Calculated properties

Compound  Space group  System  lab value  Functional  Remark  Result
Al$_5$AsSb$_4$  R3m  -1.6% equibiaxial strain in (0001)  -  PET-MAD-S 1.6 (machine-learned potential)  -  energy relative to the unstrained cell 5.496 meV/atom; mean in-plane stress, positive in tension -1.976 GPa
zinc-blende MgTe  -  under uniaxial strain of +2% in the [001] direction  unstrained MgTe (F-43m): band gap 3.6 eV  LDA  -  calculated band gap 2.13 eV
TiMo$_4$AlC$_2$  P-6m2  lattice parameters set to TiNb$_4$AlC$_2$ values  -  WC  -  calculated band gap 0.00 eV
InAlN$_2$  R-3m  3 GPa  -  PBEsol  -  volume 10.3 Å³ per atom
GaAl$_4$P$_5$  I-4m2  -  -  PBEsol  without LO-TO splitting  highest zone-center phonon 474 cm⁻¹
ScHf2Rh3  P4/mmm  -  -  HSE06  -  calculated band gap 0.00 eV
Ti$_3$ZnAl$_2$  Cmmm  -  -  HSE06  -  elastic Debye temperature 477.7 K
InPbCrF6  P3  -  -  r2SCAN+rVV10  -  magnetic moment 0.33 μB per atom
NbRuAl  Cmcm  lattice parameters set to ZrRuAl values  -  PBEsol+DMFT  -  largest lasting moment of a d shell in the paramagnet 0.110 μB; largest instantaneous moment of a d shell 1.717 μB; mass enhancement of the quasiparticles 1.117
CuCNSe  P6$_3$mc  -  -  r2SCAN+D3(BJ)  -  volume 19.1 Å³ per atom
Rb2WOCl5  I4mm  +0.75% uniaxial strain along [001]  -  r2SCAN  -  calculated band gap 0.00 eV
YAt$_3$  Cmcm  -  -  HSE06+D3(BJ)  without LO-TO splitting  highest zone-center phonon 174 cm⁻¹